{"formula": "Cs2LiLuCl6", "sg": "Fm-3m", "xc": "an estimate of Ce³⁺'s light (PBEsol ΔSCF and a learned potential's force constants)", "estimated Stokes shift for trivalent cerium [eV]": 0.11, "estimated bandwidth of each component of the Ce³⁺ emission doublet at 300 K [meV]": 131}